Computed values

ZrTa6Sn6 [P6/mmm]
functional: r2SCAN
Zr 4d PDOS at E_F (states/eV/Zr atom): 0.55
Ta 5d PDOS at E_F (states/eV/Ta atom): 0.60
Sn 5s PDOS at E_F (states/eV/Sn atom): 0.009
Sn 5p PDOS at E_F (states/eV/Sn atom): 0.083

AlGeBr5 [Cc]
functional: r2SCAN+rVV10
unsigned quadrupole coupling constant (QCC) of Ge: 93.9 MHz
highest Ge NQR frequency: 15.7 MHz

C8H20N2O2Sn [Aea2]
functional: r2SCAN + spin-orbit coupling
hole-band spin splitting: 0.00 meV
valence-band spin-splitting strength α_v: 0.05 eV Å
conduction-band spin splitting Δ_c: 0.00 meV
spin-splitting parameter α of the conduction band: 0.05 eV Å

Pt2ZnIn2 [P-3m1]
functional: r2SCAN
compression modulus: 134 GPa

Tm2SiI2 [R-3m]
functional: r2SCAN+rVV10
basal-plane hole effective mass: 0.55 m₀
hole mass parallel to the c-axis: 9.6 m₀

Rb3AuI2 [Immm]
functional: r2SCAN+rVV10
electron effective mass m*: 1.10 m₀

CaZn2Sb2 [P-3m1]
functional: r2SCAN+rVV10
V/N: 25.1 Å³ per atom
measured: volume 25.50 Å³/atom (diffraction)

Ba2AcSbO6 [R-3]
functional: r2SCAN
n(Sb 5s) per atom summed over filled states: 0.7
antimony 5s band centre (filled states only, valence band top at zero): -6.68 eV
n(Sb 5p) per atom summed over filled states: 1.1
antimony 5p band centre (filled states only, valence band top at zero): -3.59 eV
n(O 2p) per atom summed over filled states: 5.1
oxygen 2p band centre (filled states only, valence band top at zero): -1.42 eV

YSnBi2 [P4/mmm]
functional: r2SCAN+rVV10
interband ε_2 at 3 eV: 16
interband ε_2 at 5 eV: 7.1

Sr4NiRuO8 [Cmmm]
functional: r2SCAN+U
average Bader charge of Sr: 1.60 e
average Bader charge of Ni: 1.47 e
average Bader charge of Ru: 2.07 e
average Bader charge of O: -1.24 e

Zr6Al7 [R-3m]
functional: r2SCAN
⟨V_Bader⟩(Zr): 18.5 Å³
⟨V_Bader⟩(Al): 19.0 Å³

Cu2BS3 [Cc]
functional: r2SCAN
L*: 40
color coordinate a*: -6
b* value: -9
CIELAB chroma C*: 11